First-principles data

formula & space group & system & method & remark & result & lab value \\
\hline
rhombohedral sodium bismuth selenide NaBiSe$_{2}$ & No. 166 & - & DFT-LDA & - & cell volume per atom 25.4 Å³ per atom & - \\
tetragonal iron cobalt aluminum carbide FeCo$_{2}$AlC & No. 123 & -2% biaxial strain parallel to (100) & WC & - & near-Fermi-level density of states (DOS, window half-width ≈ 0.2 eV) 0.742 states/eV per atom; spin polarization near the Fermi level -35.97 %; maximum local spin moment 0.447 μ_B & - \\
MgHg3S2Te2 & R3m & - & PET-OMAD-S (machine-learned potential) & - & cell volume per atom 29.0 Å³ per atom & - \\
rhombohedral Cu3 Se3 Te1 V1 & No. 160 & fixed Cu$_{3}$VS$_{3}$Te cell & LDA+U & - & theoretical band-gap energy 0.79 eV & - \\
Ta2VB4 & Immm & - & GGA-PBEsol & - & electrical resistivity at 300 K 12.6 μΩ cm & - \\
SrCu2SiS4 & I-42m & +2.4% biaxial strain in the (001) plane & HISS & - & lowest optical phonon frequency at Γ (imaginary shown as negative) 46.92 1/cm & - \\
stannite-type SnHgCu$_2$Te$_4$ & - & - & r2SCAN meta-GGA & - & cell volume per atom 30.3 Å³ per atom & - \\
calcite CaCO3 & R-3c & - & HSE06 hybrid DFT & - & cell volume per atom 12.4 Å³ per atom & volume = 12.29 Å³/atom (298 K, diffraction) \\
beta-selenium dioxide & - & +1.6% biaxial strain parallel to (001) & GW (G₀W₀@r2SCAN) & - & theoretical band-gap energy 5.55 eV & - \\
cubic NbCo$_{2}$Cu intermetallic & No. 225 & - & SCAN & - & near-Fermi-level density of states (DOS, window half-width ≈ 0.2 eV) 0.326 states/eV per atom; Fermi-surface average of v$_{F}$ 3.253 10⁵ m/s & - \\
hexagonal Ge1 Rh2 Si1 Zn4 & No. 187 & - & MACE-MPA-0 (machine-learned potential) & without LO-TO splitting & top zone-centre optical mode 300 1/cm & - \\
cubic indium aluminum antimonide In$_{7}$AlSb$_{8}$ & No. 216 & - & HSE06 hybrid DFT & - & theoretical band-gap energy 0.54 eV & - \\
tetragonal cadmium indium sulfide & No. 121 & under +3% shear between [001] and [100] & GGA-PBEsol & without LO-TO splitting & top zone-centre optical mode 322 1/cm & unstrained CdIn2S4 (spinel, Fd-3m): highest zone-centre phonon = 374 cm⁻¹ (76 K, A1g, Raman) \\
β-lead dioxide & No. 136 & +1.2% biaxial strain parallel to (100) & vdW-DF3-opt1 & - & theoretical band-gap energy 0.18 eV & unstrained PbO2 (β, P42/mnm): optical gap = 1.7 eV \\
tetragonal Pd$_{5}$Sn$_{7}$ intermetallic & No. 107 & under uniaxial strain of -3% in the [100] direction & r2SCAN meta-GGA & - & cell volume per atom 20.9 Å³ per atom & - \\
hexagonal sodium lithium telluride NaLiTe & No. 189 & - & MACE-MPA-0 (machine-learned potential) & - & ΔH$_{f}$ -1.00 eV per atom & - \\
rhombohedral cobalt chromium oxide CoCrO$_{3}$ & No. 148 & - & HSE06 hybrid DFT & - & theoretical band-gap energy 3.60 eV & - \\
ScRhCuMg & F-43m & - & DFT-LDA & - & cell volume per atom 15.1 Å³ per atom & - \\
rhombohedral As6 Ga7 N1 & No. 146 & - & r2SCAN+D3(BJ)-ATM & - & harmonic mean of the directional hole effective masses 0.137 m_e & - \\
rhombohedral BaTiO3 & R3m & +1% biaxial strain in the (10-10) plane & RS-DDH & - & theoretical minimum direct energy gap 4.325 eV & unstrained BaTiO3 (tetragonal, P4mm): smallest direct gap = 3.13 eV (single crystal, 298 K, from k^2 extrapolation, optical absorption edge) \\
monoclinic Pt2 S2 Se3 Te3 Zr2 & No. 8 & - & rVV10 & - & near-Fermi-level density of states (DOS, window half-width ≈ 0.4 eV) 0.261 states/eV per atom; E$_{mix}$ (ref. ZrPtSSe$_{3}$ and ZrPtSTe$_{3}$, both Pm) 20.20 meV/atom & - \\
monoclinic magnesium zirconium titanium nitride Mg$_{3}$Zr$_{2}$TiN$_{6}$ & No. 12 & - & r2SCAN meta-GGA & - & cell volume per atom 10.9 Å³ per atom & - \\
rhombohedral silver gold selenide Ag$_{3}$AuSe$_{2}$ & No. 155 & +2% [11-20] uniaxial strain, lateral dimensions fixed & r2SCAN+SOC & - & theoretical minimum direct energy gap 0.740 eV & unstrained Ag3AuSe2 (I4132): band gap = 0.9 eV (powder, diffuse reflectance) \\
Co2AlSi & Fm-3m & +1.6% biaxial strain in the (110) plane & HISS & - & near-Fermi-level density of states (DOS, window half-width ≈ 0.2 eV) 0.190 states/eV per atom; spin polarization near the Fermi level 16.25 %; maximum local spin moment 0.994 μ_B; energy difference ΔE with respect to the unstrained lattice 7.143 meV/atom; ⟨σ$_{∥}$⟩ (tension positive) 6.511 GPa & - \\